GFN1-xTB (tight binding) predicts that tetragonal TiSe2 (titanium diselenide) in #141 (remark: doubtful: it relaxed to a cell whose proportions differ from the given one's by over 8%) has a theoretical energy band gap of 0.3 eV. As measured, TiSe2 (1T, normal state (1x1x1), P-3m1) has a band gap of 0.07 eV (300 K, earlier equilibrium experiments).
HSE06@PBE gives tetragonal ZnCdS2 in #115 (ε_biax = +2.4% in the (001) plane) a theoretical energy band gap of 2.5 eV.
PBEsol predicts that cubic PdAsS in #198 (same cell size and shape as NiAsS) has a theoretical energy band gap of 0.0 eV.
mBJ gives cubic indium(III) phosphide in #216 (ε_biax = +1.5% in the (001) plane) a theoretical energy band gap of 1.4 eV. In the lab, unstrained InP (zincblende, F-43m) shows a band gap of 1.42 eV (direct).
LDA gives alpha-cesium chloride a theoretical energy band gap of 5.0 eV. In the lab, it shows a band gap of 8.0 eV.
HSE03 predicts that B1 strontium sulphide has a theoretical energy band gap of 3.2 eV. As measured, it has a band gap of 4.1 eV.
HSE06@PBE gives B3 zinc(II) oxide a theoretical energy band gap of 2.5 eV. Experiment gives ZnO (F-43m) a band gap of 3.27 eV (zinc blende).
PBE predicts that epsilon-dititanium nitride in #136 (+3.6% (001) biaxial strain, out-of-plane dimension fixed) has a theoretical energy band gap of 0.0 eV.
LDA (VWN) predicts that 2H-copper gallium oxide has a theoretical energy band gap of 1.0 eV. When CuGaO2 (delafossite) is measured, the optical gap is 3.6 eV (direct absorption edge).
HSE06 gives hexagonal lithium iodide a theoretical energy band gap of 5.2 eV. In the lab, LiI (P63mc) shows an optical gap of 6.12 eV (film, exciton spectrum).
PBEsol gives BaAlGeH in P3m1 (+1.6% uniaxial strain along [0001], other dimensions held) a theoretical energy band gap of 0.7 eV.
LDA gives tetragonal B2PSb in #115 (at 8 gigapascals) a theoretical energy band gap of 0.5 eV.
LDA predicts that orthorhombic SnSi3 in #42 (ε_biax = +1% in the (001) plane) (remark: doubtful: the gap is so narrow that the bands may be crossed or inverted) has a theoretical energy band gap of 0.1 eV.
GW (G0W0 from PBE) gives β-cristobalite SiO2 in I-42d (at 8 GPa) a theoretical energy band gap of 9.7 eV. Experiment gives SiO2 (phase not stated) at ambient pressure a band gap of 9.0 eV (300 K).
PBEsol gives rhombohedral ZnSiN2 (zinc silicon nitride) in #166 (-1.5% axial strain in the [1-100] direction) a theoretical energy band gap of 2.2 eV.
LDA (VWN) predicts that orthorhombic Al2Ti in #63 has a theoretical energy band gap of 0.0 eV.
GLLB-SC gives cubic Pb3CdF8 in #221 a theoretical energy band gap of 6.8 eV.
PBEsol gives AuCuGe2 in P-3m1 (on the lattice of AuCuSn2) a theoretical energy band gap of 0.0 eV.
PBE predicts that BAlP2 in P-4m2 has a theoretical energy band gap of 0.7 eV.
LAK predicts that ceria (cerium dioxide) has a theoretical energy band gap of 2.1 eV. Experiment gives it a band gap of 3.2 eV (approximate value).
GW (G0W0 from PBE) gives wurtzite boron phosphide (+2% axial strain in the [0001] direction) a theoretical energy band gap of 1.7 eV. In the lab, unstrained BP (F-43m) shows a band gap of 2.0 eV (298 K).
PBEsol gives orthorhombic ZrYB4 in #47 a theoretical energy band gap of 0.0 eV.
LDA+SOC gives NaCl-type magnesium selenide a theoretical energy band gap of 1.6 eV. Experimentally, MgSe (zinc blende, F-43m) has a band gap of 4.05 eV (300 K).
PBE0@PBE predicts that sphalerite zinc(II) selenide has a theoretical energy band gap of 3.1 eV. Measurements on it find a band gap of 2.58 eV (sphalerite, at Γ).
PBE gives cubic Mg2Si (magnesium silicide) in #225 a theoretical energy band gap of 0.2 eV. In the lab, Mg2Si (Fm-3m) shows a band gap of 0.78 eV (optical indirect gap).
HSE06@PBE gives cubic MgSr3O4 in #221 a theoretical energy band gap of 3.7 eV.
PBE predicts that H-phase AlTi2N (at 15 gigapascals) has a theoretical energy band gap of 0.0 eV. When AlTi2N (MAX phase, P63/mmc) at ambient pressure is measured, the band gap is 0 eV (a metal, no gap).
HSEsol predicts that tetragonal TiSi2C3 in #119 (ε_biax = +1% in the (001) plane) has a theoretical energy band gap of 1.7 eV.
r2SCAN gives AlB2-type NbB2 in P6/mmm (+2% uniaxial strain along [11-20], other dimensions held) a theoretical energy band gap of 0.0 eV. Measurements on unstrained NbB2 (AlB2 type, P6/mmm) find a band gap of 0 eV (a metal, no gap).
GLLB-SC predicts that rock-salt CaO in Fm-3m (+0.8% uniaxial strain along [111]) has a theoretical energy band gap of 7.3 eV. When unstrained CaO (rocksalt, Fm-3m) is measured, the band gap is 6.9 eV.
GLLB-SC gives trigonal HfSiC2 in #156 (at 4 gigapascals) a theoretical energy band gap of 2.3 eV.
LDA predicts that CaCd2P2 in C2/m has a theoretical energy band gap of 0.9 eV. Experimentally, CaCd2P2 (P-3m1) has a band gap of 1.58 eV (powder, photoluminescence).